Calculations on Ca3HfZrO7 (I4mm, no. 107) (on the lattice of Ca3HfTiO7) with evGW0@r²SCAN yield a calculated lowest direct bandgap of 5.776 eV.
Calculations on C7H12Cl6N6O6 (C2) with rVV10 (remark: without LO-TO splitting) yield a top zone-centre optical mode of 3595 cm-1.
Calculations on NiFe2Se4 (C2/m, no. 12) with DFT-HSE06 (remark: doubtful) yield a magnetization M of 0.71 μB/atom.
Calculations on HfTa2Si2C5 (R3m, no. 160) with PET-OMAD-S (machine-learned potential) yield a C44 of 43.24 GPa, an isotropic Poisson ratio (VRH) of 0.333, an isotropic aggregate V_P of 5.840 km/s, a polycrystalline transverse sound velocity of 2.925 km/s and a Debye temperature (elastic) of 416.8 K.
With HSE06+D3, we obtain for LiTaI6 (C2/m) a calculated energy band gap of 1.53 eV.
With DFT-r2SCAN, we obtain for NaAgF2 (Pmma, no. 51) a calculated lowest direct bandgap of 1.176 eV.
Calculations on K7CuO4 (Imm2, no. 44) with DFT-r2SCAN yield a density of 2.438 g/cm3, an average nearest-neighbor distance of 2.366 Å, a lattice parameter along the a axis of 7.893 Å, a length of lattice vector b of 8.752 Å, a c-axis lattice parameter of 7.913 Å and a ⟨d⟩ from the Cu site to its 3 NNs of 2.053 Å.
Calculations on ZnLi7 (Fm-3m, no. 225) with BEEF-vdW yield a formation energy of -0.05 eV per atom.
Calculations on Cu6MoO8 (Pm-3) with mBEEF (remark: doubtful: it includes the strain energy of another functional's geometry) yield a formation energy of -0.83 eV per atom.
Calculations on Mg3Hg2SeTe4 (R3m, no. 160) with DFT-PBEsol yield a formation energy of -0.59 eV per atom.
With DFT-HSE06, we obtain for GeCrF6 (R-3m, no. 166) (on the lattice of GeWF6) a magnetization M of 0.50 μB/atom.
Calculations on In3B2As5 (Imm2, no. 44) with DFT-r2SCAN yield a formation energy of -0.05 eV per atom.
With PET-MAD-S 1.6+D3(BJ) (machine-learned potential), we obtain for C10H10F6ClN2P (C2/m, no. 12) (remark: without LO-TO splitting) a top zone-centre optical mode of 3229 cm-1.
Calculations on HfSn2SSe5 (P3m1, no. 156) (+1.5% uniaxial strain along [1-100]) with TASK yield an electron effective mass m* of 0.45 m_0.
Calculations on MgZnGa2Al2O8 (Imm2, no. 44) with DFT-PBEsol yield an electron effective mass m* of 0.30 m_0.
With DFT-PBEsol, we obtain for K2NaHfOF5 (I4mm, no. 107) a calculated lowest direct bandgap of 4.751 eV.
With DFT-PBEsol, we obtain for BaCrS2 (P4/nmm, no. 129) (-3% biaxial strain in the (001) plane) a lattice parameter along the a axis of 4.398 Å, a c-axis lattice parameter of 9.030 Å, a density of 4.820 g/cm3, an average nearest-neighbor distance of 2.534 Å, a minimum first-shell distance around Cr of 2.344 Å and a distance from Cr to its farthest first-shell neighbor of 2.354 Å.
With LC-ωPBE, we obtain for B8 MgTe (+2% uniaxial strain along [11-20]) a calculated lowest direct bandgap of 7.155 eV. In the lab, unstrained MgTe (F-43m) shows a band gap of 3.6 eV.
Calculations on Li2AgF3 (P-3m1, no. 164) (at 3 GPa) with DFT-PBEsol yield a lowest photon energy hν with α ≥ 10 μm⁻¹ of 3.737 eV, a reflectance (589 nm) of 9.725 %, an index of refraction at 589 nm of 1.906, an optical extinction coefficient at a wavelength of 589 nm of 0.000, an index of refraction at 193 nm of 1.300 and an optical extinction coefficient at a wavelength of 193 nm of 0.637.
With mBEEF, we obtain for Zr6WPd (I4/mmm, no. 139) a volume of 20.5 A^3/atom.
With r²SCAN+D3(BJ), we obtain for CuInI4 (C2/m, no. 12) a volume of 33.5 A^3/atom.
Calculations on Au2ZnSiSeTe3 (P1, no. 1) with PET-MAD-S 1.6 (machine-learned potential) yield a volume of 29.4 A^3/atom.
With PBEsol+DMFT, we obtain for TaRhCoPt (Pmmm, no. 47) (+1% uniaxial strain along [001]) a maximum long-time d-shell magnetic moment in the paramagnetic phase of 0.393 μ_B, a largest unscreened (instantaneous) d-shell local moment of 1.489 μ_B and a ratio of the quasiparticle effective mass to the band mass of 1.486.
Calculations on TiHg (P4/nmm) with MN15-L yield a magnetization M of 1.12 μB/atom.
Calculations on Zn2GeO4 (R-3) with r²SCAN+D3(BJ) yield a volume of 13.2 A^3/atom. Experiment gives it a volume of 13.41 Å³/atom (diffraction).
Calculations on orthorhombic CdP2 (+1% biaxial strain in the (100) plane) with DFT-HSE06 yield an electron effective mass m* of 0.50 m_0.
Calculations on AlB4N5 (I-4m2, no. 119) (-0.5% biaxial strain in the (100) plane) with DFT-r2SCAN yield a harmonic mean of the directional hole effective masses of 0.959 m_0, an E(ε) − E(0) of 1.065 meV per atom and a mean in-plane normal stress in the tension-positive convention of -4.576 GPa.
Calculations on CuAgAl2S2Te2 (P1, no. 1) (P1 order with 67% unlike pairs) with MACE-MPA-0 (machine-learned potential) yield a volume of 24.7 A^3/atom.
Calculations on rutile RuO2 with WC yield a mean density of states in a window of roughly ±0.2 eV centred on E_F of 0.587 states/eV per atom.
With DFT-PBEsol, we obtain for CoNi2Se4 (C2/m, no. 12) a volume of 15.6 A^3/atom.
Calculations on V2Sn3Se10 (P-3m1, no. 164) (at 2 GPa) with PBEsol+DMFT yield a maximum long-time d-shell magnetic moment in the paramagnetic phase of 1.221 μ_B, a largest unscreened (instantaneous) d-shell local moment of 2.081 μ_B and a ratio of the quasiparticle effective mass to the band mass of 2.009.
With r²SCAN+rVV10, we obtain for 2H-WTe2 (at 2 GPa) a volume of 24.7 A^3/atom.